DFT results

| crystal | symmetry | system | observed | functional | remark | result |
|---|---|---|---|---|---|---|
| monoclinic Al6 Ga1 In1 P8 | Cm | - | - | optPBE-vdW | doubtful | electron effective mass 0.43 electron masses |
| tetragonal Fe3 Hf4 Ir1 | P4/mmm | - | - | HSE12s | doubtful | spin polarisation near the Fermi level -23.53 % |
| cubic Sr | Im-3m | -0.75% (111) biaxial strain | unstrained Sr (phase not stated): band gap 0 eV (metallic, no gap) | DFT (r2SCAN) | - | calculated band gap 0.00 eV |
| monoclinic In2 S1 | C2/m | - | - | BEEF-vdW | - | density of states within about 0.2 eV of the Fermi level 0.200 states/eV per atom |
| tetragonal Au3 O4 V1 | I-42m | - | - | MACE-MPA-0 (machine-learned potential) | - | volume 16.1 Å³ per atom |
| rhombohedral In1 La1 S2 | R-3m | - | - | B1WC | - | calculated smallest direct gap 2.610 eV |
| monoclinic Al2 Cu4 Y3 | C2/m | - | - | r2SCAN+SOC | - | volume 19.0 Å³ per atom |
| orthorhombic Ni3 Sb2 | Ibam | +1% (001) biaxial strain | - | hybrid DFT (HSE06) | - | calculated band gap 0.00 eV |
| CdGeP2 chalcopyrite | - | - | volume 22.15 Å³/atom (diffraction) | PET-MAD-S 1.6 (machine-learned potential) | - | volume 22.5 Å³ per atom |
| Sb2TeO6 | Aea2 | - | - | TASK | - | median energy of the optical transitions 7.923 eV |
| cubic Ge1 Ru3 | Fm-3m | - | - | MACE-MPA-0 (machine-learned potential) | doubtful: the cell is unstable against strain in DFT | elastic constant C11 248.6 GPa; elastic constant C12 298.5 GPa; elastic constant C44 81.51 GPa |
| rhombohedral Cd1 Se3 Te1 Zn3 | R3m | - | - | PBE0 | - | calculated band gap 2.22 eV |
| rhombohedral In3 O6 V1 | R3 | magnetic ordering: ferromagnetic | - | DFT (PBEsol) | - | lattice constant a 5.416 Å; lattice constant c 14.21 Å; density 6.783 g/cm³; mean distance to the nearest neighbour 2.045 Å |
| cubic Al1 La1 Mg1 Y1 | P-43m | - | - | MACE-MPA-0 (machine-learned potential) | - | transverse speed of sound in a polycrystal 2.511 km/s; elastic Debye temperature 276.3 K |
| rhombohedral Bi1 Mn1 O3 | R3 | - | Bi1 Mn1 O3 (monoclinic distorted perovskite, C2/c): band gap 0.9 eV (powder, soft X-ray emission and absorption) | hybrid DFT (HSE06) | not the ground state | calculated band gap 1.34 eV |
| monoclinic Cd1 Cu4 S8 Sn2 Zn1 | C2 | - | - | SCAN+rVV10 | - | calculated band gap 0.38 eV |